Computed values

When ordered Mg0.25Zn0.75O (P3m1, #156) (-1.6% isotropic strain within the (0001) plane) is calculated with WC, the harmonic mean of the directional hole effective masses is 0.637 m₀. We ran DFT-PBE on ordered AlP0.75As0.25 (Amm2, #38) (ε_biax = +2% in the (001) plane, all other strains zero) and found that its ε_s is 11.0. We ran DFT-PBE on 2H-CuGaO2 (P63/mmc) (-1% biaxial strain in the (0001) plane) and found that its volume per atom is 11.3 Å³/atom. As measured, unstrained CuGaO2 (R-3m) has a volume of 11.32 Å³/atom (diffraction). When ordered Zr0.5Hf0.5O2 (P-4m2, #115) (9 GPa) is calculated with HSE06@PBE, the calculated minimum direct band gap is 6.405 eV. When AgCuBr2 (R3m, #160) is calculated with SevenNet-l3i5 (machine-learned potential), the ΔH_f is -0.36 eV atom⁻¹. When ZnCd3S3Se (Pm, #6) (+1.5% uniaxial strain parallel to [010]) is calculated with GLLB-SC, the CBM effective mass is 0.15 m₀. When 10H-ZnS (P63mc) (+1% biaxial strain in the (0001) plane) is calculated with Stillinger-Weber (force field), the strain energy per atom is 1.173 meV atom⁻¹ and the avg. in-plane stress (+ = tension) is 0.895 GPa. We ran DFT-PBE on Pd2Fe3 (P4/mmm, #123) and found that its magnetization M is 1.83 μB/atom.